First-principles data

[DFT-PBEsol] CuAu-ordered GaInP₂ in P4̄m2, no. 115, +0.8% biaxial strain in the (001) plane: out-of-plane strain normal to (001) = -0.802 %
[DFT-PBEsol] Hg₇S₄Se₃ in R3m, no. 160: atomic volume = 27.0 Å³/atom
[MACE-MPA-0 (machine-learned potential)] Sn₂SeTe in P4/mmm, no. 123, on the lattice of Ge2SeTe: lowest optical phonon frequency at Γ (imaginary shown as negative) = 27.95 cm-1
[DFT (LDA)] GeSiO4 in Cmmm, +3% biaxial strain in the (001) plane, other dimensions held (remark: without LO-TO splitting): top zone-centre optical mode = 822 cm-1
[DFT-PBEsol] AlB2-type YB2 in P6/mmm, -1.5% uniaxial strain along [1-100]: average transverse strain = 0.224 %
[DFT-PBE] HfMo₃N₄ in C2/m, no. 12: minimum first-shell coordination distance d_min of Mo = 2.155 Å, longest Mo bond length in the first coordination shell = 2.253 Å
[MACE-MPA-0 (machine-learned potential)] Sn9Ge3O16 in C222: lowest optical phonon frequency at Γ (imaginary shown as negative) = 51.25 cm-1
[PBEsol+D3(BJ)] gallium nitride: atomic volume = 11.3 Å³/atom; vs observed: volume 11.52 Å³/atom (diffraction)
[optB88-vdW] rhombohedral perovskite potassium niobate (remark: without LO-TO splitting): top zone-centre optical mode = 573 cm-1; vs observed: highest zone-centre phonon 600 cm⁻¹ (A1(TO) frequency)
[DFT-PBEsol] Hg2SeTe in P-4m2 (remark: without LO-TO splitting): top zone-centre optical mode = 150 cm-1
[DFT-PBE] Li₁₃Sn₅ in P3̄m1, no. 164: near-Fermi-level density of states (DOS, window half-width ≈ 0.4 eV) = 0.183 states/eV per atom
[GFN1-xTB (tight binding)] monoclinic gallium oxide, +1.5% uniaxial strain along [100]: atomic volume = 11.2 Å³/atom; vs observed: unstrained Ga2O3 (C2/m): volume 10.44 Å³/atom (273 K, diffraction)
[DFT-PBE] Mo₃WSi₈ in Immm, no. 71, +0.5% biaxial strain in the (010) plane: atomic volume = 13.7 Å³/atom
[DFT-PBEsol] Tl₃ClBr₂ in P6̄m2, no. 187: elastic tensor component C13 = 20.61 GPa, elastic tensor component C33 = 38.16 GPa, elastic tensor component C44 = 12.99 GPa
[PET-MAD-S 1.6 (machine-learned potential)] Bi₂Sb₂SeTe₅ in Pm, no. 6: VRH shear modulus G = 13.22 GPa, E_VRH = 33.14 GPa, Poisson's ratio νH in the Hill approximation = 0.253, aggregate compressional wave velocity VP = 2.444 km s⁻¹, polycrystalline transverse sound velocity = 1.405 km s⁻¹, Debye temperature from elastic constants = 143.1 K
[vdW-DF-cx] Fe₆PtAg in P4/mmm, no. 123: net spin moment = 2.01 Bohr magnetons per atom
[DFT-PBE] B2 rhodium aluminide in Pm3̄m, no. 221 (remark: without LO-TO splitting): top zone-centre optical mode = 274 cm-1
[DFT-PBEsol] WMoN₂ in P3̄m1, no. 164: density = 12.91 g/cc, ⟨dNN⟩ = 2.166 Å
[DFT-PBE] MoSTe, sheet, +1% uniaxial strain along a shortest lattice vector: electron band mass = 0.68 m_e
[r²SCAN+rVV10] BaPbTi₂O₆ in Fm3̄m, no. 225: calculated lowest direct bandgap = 2.296 eV
[SevenNet-0 (machine-learned potential)] Ba₂F₃Cl in R3m, no. 160: bulk modulus = 34 GPa
[PET-OMat-S (machine-learned potential)] Pb₂TiHfO₆ in Pmm2, no. 25, -2% biaxial strain in the (001) plane: atomic volume = 14.1 Å³/atom
[DFT-PBEsol] IrCS4 in P21/c, +1.5% uniaxial strain along [100], other dimensions held: near-Fermi-level density of states (DOS, window half-width ≈ 0.4 eV) = 0.141 states/eV per atom, strain energy Es = 1.724 meV/atom, longitudinal stress in uniaxial tension (+) or compression (−) = 2.152 GPa
[DFT-r2SCAN] V₂S₃Se, 2D form, +4% biaxial strain in its plane (remark: doubtful): EA = 5.85 eV